Computed values

PET-OMAD-S (machine-learned potential) run on rock-salt LaS [Fm-3m], at 0.5 GPa finished: volume per atom = 24.6 Å^3/atom [expt.: LaS (Fm-3m) at ambient pressure: volume = 24.24 Å³/atom (diffraction)]
PBE+D3(BJ) run on MoReS4 (molybdenum rhenium sulfide) [Pm], +3% biaxial strain in the (001) plane, other dimensions held (remark: doubtful: the average over energy may be far from the value at the Fermi level itself, and can even change the other way) finished: density of states N(E) averaged over approximately EF ± 0.2 eV = 0.557 states/eV per atom
r2SCAN run on BaSrIn6 [Fm-3m] (remark: doubtful) finished: density of states N(E) averaged over approximately EF ± 0.2 eV = 0.510 states/eV per atom
PBE run on rock-salt BaSe [Fm-3m] finished: G_VRH = 21.44 GPa, VRH Young's modulus = 53.60 GPa, elastic modulus C11 = 80.40 GPa, elastic modulus C12 = 13.37 GPa, elastic modulus C44 = 15.77 GPa
PBE run on ordered Ge0.125Si0.875 [Cmm2], at 1.5 GPa finished: cell parameter a = 3.870 angstrom, lattice parameter b = 9.436 angstrom, c = 9.497 angstrom, density = 2.578 g cm⁻³, average nearest-neighbor distance ⟨dNN⟩ = 2.357 angstrom, shortest center-to-vertex distance in the Si coordination polyhedron = 2.345 angstrom
PBE+D3(BJ) run on MgZn3Te4 [Pmm2] finished: volume per atom = 30.3 Å^3/atom
HSE06@PBE run on In4SeS3 [P3m1] finished: calculated Eg (direct) = 1.352 eV
r2SCAN run on Au-Cu-Sn compound Au5Cu3Sn8 [P-3m1] (remark: doubtful: it includes the strain energy of another functional's geometry) finished: formation energy = -0.11 eV per atom
PBE run on TiCrSb [P-62m] finished: calculated band-gap energy = 0.00 eV
HSE06@PBE run on Ge3SiO8 [C2], -1.6% biaxial strain in the (010) plane finished: calculated Eg (direct) = 5.498 eV
PBEsol run on HfFe2 [Fd-3m] (remark: without LO-TO splitting) finished: highest phonon wavenumber at q = 0 (without LO–TO splitting) = 364 cm⁻¹
PBE+D3(BJ) run on InB3N3P [Pmm2] (remark: without LO-TO splitting) finished: highest phonon wavenumber at q = 0 (without LO–TO splitting) = 1453 cm⁻¹
r²SCAN+D3(BJ) run on ordered SnS1.5Se0.5 [Cm], -1.5% biaxial strain in the (100) plane finished: E(ε) − E(0) = 5.359 meV/atom, average in-plane normal stress (+ tensile, − compressive) = -2.456 GPa
LDA run on Bi2Se2Te [I-4m2] finished: formation energy = 0.05 eV per atom [expt.: Bi2Se2Te (R-3m): formation enthalpy = -128 kJ/mol]
PET-OMAD-S (machine-learned potential) run on Pd5IrGeSi2 [Amm2], +1.5% biaxial strain in the (010) plane finished: E(ε) − E(0) = 2.800 meV/atom, average in-plane normal stress (+ tensile, − compressive) = 2.083 GPa
r2SCAN run on ZrP [Fm-3m], at 5 GPa finished: cell parameter a = 5.232 angstrom, density = 5.666 g cm⁻³, average nearest-neighbor distance ⟨dNN⟩ = 2.616 angstrom, shortest center-to-vertex distance in the P coordination polyhedron = 2.616 angstrom, first-shell P bond distance (max.) = 2.616 angstrom, relative volume change = -3.242 % [expt.: ZrP (NaCl type, Fm-3m) at ambient pressure: a = 5.27 Å; ZrP (α, Fm-3m) at ambient pressure: density = 5.43 g/cm³ (X-ray)]
MACE-MPA-0 (machine-learned potential) run on Nb-Cu-Co compound Nb2CuCo [P4/mmm] finished: elastic Debye temperature θD = 320.5 K
PET-OMAD-S (machine-learned potential) run on Rb2AuInBr6 (rubidium gold indium bromide) [Fm-3m] (remark: without LO-TO splitting) finished: highest phonon wavenumber at q = 0 (without LO–TO splitting) = 169 cm⁻¹
LDA run on W-Mo-Ir-Ag compound WMoIrAg [Pmm2] finished: volume per atom = 14.9 Å^3/atom
vdW-DF-C09 run on Li-Bi compound Li3Bi [P63/mmc], +1.6% uniaxial strain along [11-20] finished: E(ε) − E(0) = 1.124 meV/atom, longitudinal stress in uniaxial tension (+) or compression (−) = 1.005 GPa
PBE run on Au2Te2Se, 2D form (remark: doubtful) finished: density of states N(E) averaged over approximately EF ± 0.2 eV = 0.575 states/eV per atom
rigid-ion Morse (force field) run on thortveitite (Sc2Si2O7) [C2/m], +2% biaxial strain in the (001) plane, other dimensions held finished: E(ε) − E(0) = 10.34 meV/atom, average in-plane normal stress (+ tensile, − compressive) = 6.693 GPa
PBEsol run on L1₂-ordered AgPt3 finished: B0 = 238 GPa
WC run on NaCuBr2 (sodium copper bromide) [P4/mmm] finished: volume per atom = 21.3 Å^3/atom
PBE run on Sn [R-3m] finished: density of states N(E) averaged over approximately EF ± 0.2 eV = 0.552 states/eV per atom
rigid-ion Morse (force field) run on MgZn2O3 (magnesium zinc oxide) [Cm], +1% uniaxial strain along [010] finished: volume per atom = 11.8 Å^3/atom
PET-OMat-S (machine-learned potential) run on Ag-Ni-Al compound AgNiAl2 [P-6m2] finished: formation energy = -0.26 eV per atom
GFN1-xTB (tight binding) run on ordered Sn0.4Ge0.6 [Cm] finished: elastic Debye temperature θD = 239.9 K
r2SCAN run on Hg5S4Se [Cm] finished: volume per atom = 26.8 Å^3/atom
GFN1-xTB (tight binding) run on beta-CuCl finished: calculated band-gap energy = 1.79 eV [expt.: CuCl (F-43m): band gap = 3.35 eV (bulk)]
HSE06@PBE run on GeSi2N4 [P21/m], at 10 GPa finished: calculated Eg (direct) = 5.803 eV
PBEsol run on TaVSe5 (tantalum vanadium selenide) [I4mm], at 2 GPa finished: relative volume change = -4.276 %